Computed values

We ran DFT-r2SCAN on CsCl-type RhIn (Pm-3m, no. 221) and found that its volume per atom is 16.4 Å³/atom. In the lab, RhIn (Pm-3m) shows a volume of 16.32 Å³/atom (diffraction). We ran DFT-r2SCAN on Cu1 Ni1 Se2 (P-1, no. 2) and found that its volume per atom is 16.6 Å³/atom. We ran DFT-r2SCAN on Ag3 In8 Y3 (Immm, no. 71) and found that its volume per atom is 23.4 Å³/atom. When Bi1 Sb3 Y4 (Pm-3m, no. 221) is calculated with r2SCAN+rVV10, the volume per atom is 29.9 Å³/atom. We ran r2SCAN+rVV10 on Np1 Ra1 S3 (Pnma, no. 62) and found that its volume per atom is 28.5 Å³/atom. When Au1 Sb5 (C2/m, no. 12) is calculated with r2SCAN+rVV10, the volume per atom is 26.7 Å³/atom. We ran DFT-r2SCAN on Co1 P1 Zr4 (P4/mcc, no. 124) and found that its volume per atom is 18.6 Å³/atom. We ran DFT-r2SCAN on Ir1 Sc1 Si2 (Pnma, no. 62) and found that its volume per atom is 15.2 Å³/atom. When Li13 Sn5 (P-3m1, no. 164) is calculated with DFT-r2SCAN, the volume per atom is 18.0 Å³/atom. In the lab, Li13 Sn5 (P-3m1) shows a volume of 18.20 Å³/atom (diffraction). We ran DFT-r2SCAN on Co2 Ni1 Ti3 (P4/mmm, no. 123) and found that its volume per atom is 13.3 Å³/atom. We ran DFT-r2SCAN on Mg1 Pd1 Si2 Sr1 (I-4m2, no. 119) and found that its volume per atom is 19.8 Å³/atom. When Cr1 Ir2 Rh1 (Amm2, no. 38) is calculated with DFT-r2SCAN, the volume per atom is 13.6 Å³/atom. We ran r2SCAN+rVV10 on C7H7N3OS (P-1, no. 2) and found that its volume per atom is 10.1 Å³/atom. Measurements on it find a volume of 10.38 Å³/atom (100 K, diffraction). When Au4 Cu1 In2 La1 (R-3m, no. 166) is calculated with DFT-r2SCAN, the volume per atom is 20.8 Å³/atom. When Mn1 S7 Y4 (Cm, no. 8) is calculated with DFT-r2SCAN, the volume per atom is 22.0 Å³/atom. When K1 Se3 Si1 Tl1 (C2/m, no. 12) is calculated with r2SCAN+rVV10, the volume per atom is 29.5 Å³/atom. When ScPdAg (Cmcm) is calculated with DFT-r2SCAN, the volume per atom is 17.6 Å³/atom. When Ga21 Ni10 Tb4 (C2/m, no. 12) is calculated with DFT-r2SCAN, the volume per atom is 15.1 Å³/atom. We ran DFT-r2SCAN on MgRu2Ga2 (P4/mbm) and found that its volume per atom is 14.7 Å³/atom. We ran DFT-r2SCAN on Au4 Cu3 Mg1 (Pmma, no. 51) and found that its volume per atom is 15.2 Å³/atom. We ran r2SCAN+U on Ca1 Cr1 F5 (P212121, no. 19) and found that its volume per atom is 12.8 Å³/atom. Experimentally, Ca1 Cr1 F5 (C2/c) has a volume of 14.11 Å³/atom (diffraction). When Mg1 O9 Pb3 Ta2 (P-3m1, no. 164) is calculated with DFT-r2SCAN, the volume per atom is 13.1 Å³/atom. We ran DFT-r2SCAN on In1 Si3 Sr2 Zn4 (P-4m2, no. 115) and found that its volume per atom is 20.1 Å³/atom. When Ba1 Pd1 Sb1 Sn1 (Cmcm, no. 63) is calculated with r2SCAN+rVV10, the volume per atom is 27.7 Å³/atom.